Crystal; Space group; Case; Theory; Volume [Å³/atom]; measured
Pd5Al; Pmmn; -; r²SCAN; 14.6; -
Na2H4GaO4Cl; P4/nmm; -; GGA-PBEsol; 12.1; -
O₄TiZr; C2/m, monoclinic; -; GGA-PBEsol; 13.2; -
C₄GeSi₅; Imm2, orthorhombic; -2% axial strain in the [100] direction; PET-MAD-S 1.6 (machine-learned potential); 11.7; -
As₄HgSc₄Se; R3m, rhombohedral; -; GGA-PBEsol; 27.9; -
C10H6S2; P-1; -; r2SCAN+D3(BJ); 11.1; volume 11.80 Å³/atom (298 K, diffraction)
GaP₆Sc₅; P4/mmm, tetragonal; -; r²SCAN; 18.7; -
F₇InKTl; Imma, orthorhombic; ordered Imm2 structure with 0% unlike-atom pairs; r²SCAN; 15.8; -
NbMoCr3C2; Cm; -2% uniaxial strain along [001]; PET-MAD-S 1.6 (machine-learned potential); 10.8; -
C18H4F4N4Se4; P-1; -; r2SCAN+D3(BJ); 12.7; -
AsB₄P₂Sb; P3m1, trigonal; -; r²SCAN; 13.7; -
RbS₄Sc₂Tl; P6̄m2, hexagonal; -; GGA-PBEsol; 22.8; -
Ag₂CaGe; Fm3̄m, cubic; -; HSE; 20.2; -
D024 TiPt3; P63/mmc; +1.5% biaxial strain in the (10-10) plane; MEAM (force field); 15.6; unstrained TiPt3 (P-3m1): volume 14.61 Å³/atom (diffraction)
Nb₅Ta₂; I4/mmm, tetragonal; -; SevenNet-0 (machine-learned potential); 18.3; -
SrTe₃; P4̄2₁m, tetragonal; at p = 1 GPa; GAM; 35.5; -
C₆H₉InF₃NO; P2₁/c, monoclinic; -; SevenNet-l3i5+D3(BJ) (machine-learned potential); 10.3; -
ClISn; Pnma, orthorhombic; -; rVV10; 31.9; -
Hg₂MgSe₅Zn₂; R3m, rhombohedral; -; r²SCAN; 26.1; -
CoVO4; Cmmm; -1% biaxial strain in the (100) plane; r²SCAN; 8.9; -
CrV₁₅; Cmmm, orthorhombic; -; r²SCAN; 13.1; -
BaNi₂Si; Pmmn, orthorhombic; -; GGA-PBEsol; 19.4; -
C24H15F6O8SbS8; P-1; -; r2SCAN+rVV10; 11.4; -
YTaN2O; Pmc21; -; SOGGA; 12.7; -
CrRhTa₂V₂; Cm, monoclinic; -; r2SCAN+rVV10; 14.5; -
Pd₂Si; P6̄2m, hexagonal; under biaxial strain of +2% in the (101̄0) plane; r2SCAN+rVV10; 14.1; unstrained Pd2Si (P-62m): volume 13.94 Å³/atom (diffraction)
theta-Al₂O₃; C2/m, monoclinic; -; r²SCAN; 9.4; volume 9.37 Å³/atom (diffraction)
AlAs₂Ga₃N₂; P3m1, trigonal; -; HSE; 16.4; -
GaGeV₄; P4/mmm, tetragonal; -; r²SCAN; 13.6; -
In₃Sc₄Te; Cmmm, orthorhombic; -; r²SCAN; 25.3; -
Pb5STe2Se2; Imm2; -; r²SCAN; 31.1; -
AlCu₂GaS₄; C2, monoclinic; -; r²SCAN; 18.5; -